Simulation summary

ScZr2In3 in Cmmm, -1.2% biaxial strain in the (010) plane; r²SCAN; average volume per atom 21.7 Å³ per atom
Ag2PdF3Br in #38, using the K2PdF3Br cell parameters; GGA-PBEsol; average distance from each atom to its closest neighbor 2.128 angstrom; mean distance between the silver site and the 6 closest atoms 2.797 angstrom
Al2B5N4As3 in Imm2; r²SCAN; average volume per atom 12.2 Å³ per atom
C10H12As2O4 in #2; HSE06+D3(BJ); calculated band gap 4.99 eV
ordered Mg0.5Zn0.5GaAlO4 in #44, (001) biaxial strain, ε = -0.5%; r²SCAN; onset energy of strong light absorption (abs. coeff. 10/μm) 5.391 eV; 589 nm reflectivity 8.464 %; refractive index at 589 nm 1.821; imaginary part of the refractive index at 589 nm 0.000; refractive index at 193 nm 2.039; imaginary part of the refractive index at 193 nm 0.269
Co2Cu3Ni3 in #6; r²SCAN; average volume per atom 10.9 Å³ per atom
VPt3Se6Te2 in #156, +2% [11-20] uniaxial strain; r2SCAN+D3(BJ); mean strain normal to the load axis -0.859 %
BaMn2Pb2 in #139; GGA-PBEsol; average volume per atom 26.1 Å³ per atom
ZnSnO3 in #38; LDA (remark: doubtful); orientationally averaged effective hole mass (harmonic average) 1.398 m_e
TiBi2RuO6 in #146; GGA-PBEsol; E_form -1.61 eV per atom
CsGeTaS5 in #2, (001) biaxial strain, ε = +1.2%; HSE; calculated band gap 1.95 eV; vs experiment: unstrained CsGeTaS5 (triclinic): band gap 1.99 eV
Ba4Mg3Al in P4/mmm; PET-OMAD-S (machine-learned potential); average volume per atom 37.7 Å³ per atom
LuScSb in #139; PET-OMat-S (machine-learned potential) (remark: without LO-TO splitting); maximum zone-center phonon frequency (no LO-TO splitting) 235 cm⁻¹
V3WC4 in #123; LDA (remark: doubtful: it includes the strain energy of another functional's geometry); E_form -0.35 eV per atom
H-type La2Si2O7, +1.5% [010] uniaxial strain; GGA-PBEsol; low-frequency dielectric constant 15.4
MoRuCu in I4mm; r²SCAN; crystal density 10.52 g cm⁻³; average distance from each atom to its closest neighbor 2.612 angstrom; unit cell dimension a 3.137 angstrom; unit-cell edge length c 8.354 angstrom; mean distance between the molybdenum site and the 10 closest atoms 2.653 angstrom
NaLiRaSnSe4 in #82, (001) biaxial strain, ε∥ = -2.4%, ε⊥ = 0; r²SCAN; onset energy of strong light absorption (abs. coeff. 10/μm) 3.021 eV; 589 nm reflectivity 19.23 %; refractive index at 589 nm 2.562; imaginary part of the refractive index at 589 nm 0.000; refractive index at 193 nm 1.987; imaginary part of the refractive index at 193 nm 1.780
KNdSe2 in #166; r²SCAN (remark: not the ground state; doubtful: the cell isn't fully relaxed); average volume per atom 31.1 Å³ per atom
NiCu2 in Cmmm; GGA-PBEsol; E_form 0.02 eV per atom
CCl3F3Si in #12, +2.4% [100] uniaxial strain; r2SCAN+D3(BJ)-ATM; average volume per atom 21.1 Å³ per atom; vs experiment: unstrained CCl3F3Si (C2/m): volume 21.24 Å³/atom (diffraction)
KSnTe2 in #140; GGA-PBEsol; near-Fermi-level density of states (DOS, window half-width ≈ 0.2 eV) 0.289 states/eV per atom
Cu2HgSiSe2Te2 in #40; HSE (remark: doubtful: it includes the strain energy of another functional's geometry); energy relative to the Fmm2 ordering 33.52 meV per atom
Cu6SnO8 in #225, P = 6 GPa; WC; near-Fermi-level density of states (DOS, window half-width ≈ 0.4 eV) 0.426 states/eV per atom
C2H7N3O2 in #2; rVV10 (remark: doubtful); orientationally averaged effective hole mass (harmonic average) 3.944 m_e